DFT results

compound  space group  system  experiment  theory  mean atomic volume [Å³/atom]
GaInO₃ II  -  -  volume 11.42 Å³/atom (diffraction)  LDA  11
BaGaHSn  #156  -  -  LAK  26
HfTiNi2Sn2  P-4m2  -  -  PBEsol  18
δ-titanium(II) hydride  -  -1% biaxial strain in the (001) plane  unstrained TiH2 (Fm-3m): volume 7.42 Å³/atom (diffraction)  PBE  7
MgMoN₂  #194  at 12 GPa  MgMoN2 (P63/mmc) at ambient pressure: volume 9.68 Å³/atom (298 K, diffraction)  PET-OMat-S (machine-learned potential)  9
pyrite-type copper diselenide  -  -  CuSe2 (Pnnm): volume 19.43 Å³/atom (diffraction)  PBE  20
hcp lutecium  -  at 4 GPa  Lu (P63/mmc) at ambient pressure: volume 29.69 Å³/atom (diffraction)  PBEsol  26
fluorite-type platinum dialuminide  -  at 3 GPa  PtAl2 (Fm-3m) at ambient pressure: volume 17.20 Å³/atom (diffraction)  PET-OMat-S (machine-learned potential)  17
zinc-blende cadmium(II) telluride  -  -2% uniaxial strain along [111]  unstrained CdTe (F-43m): volume 34.01 Å³/atom (diffraction)  PET-OMat-S+D3(BJ) (machine-learned potential)  34
LuRu₂Ti  #225  -  -  PBEsol  16
B2 AgMg  #221  at 2.5 GPa  AgMg (Pm-3m) at ambient pressure: volume 18.16 Å³/atom (diffraction)  EAM (force field)  19
zinc-blende gallium monoarsenide  -  at 2 GPa  GaAs (F-43m) at ambient pressure: volume 22.59 Å³/atom (diffraction)  Tersoff (force field)  22
CdSe (cadmium(II) selenide)  #194  -  CdSe (P63mc): volume 28.05 Å³/atom (diffraction)  PBE+D3  23
ordered In₀.₅Al₀.₅P  #115  +1.6% uniaxial strain along [110]  -  PET-OMat-S (machine-learned potential)  24
antifluorite dimagnesium silicide  -  -1.5% uniaxial strain along [001]  unstrained Mg2Si (Fm-3m): volume 21.22 Å³/atom (diffraction)  PW91  21
AlRh  #166  -  -  PET-OMAD-S (machine-learned potential)  13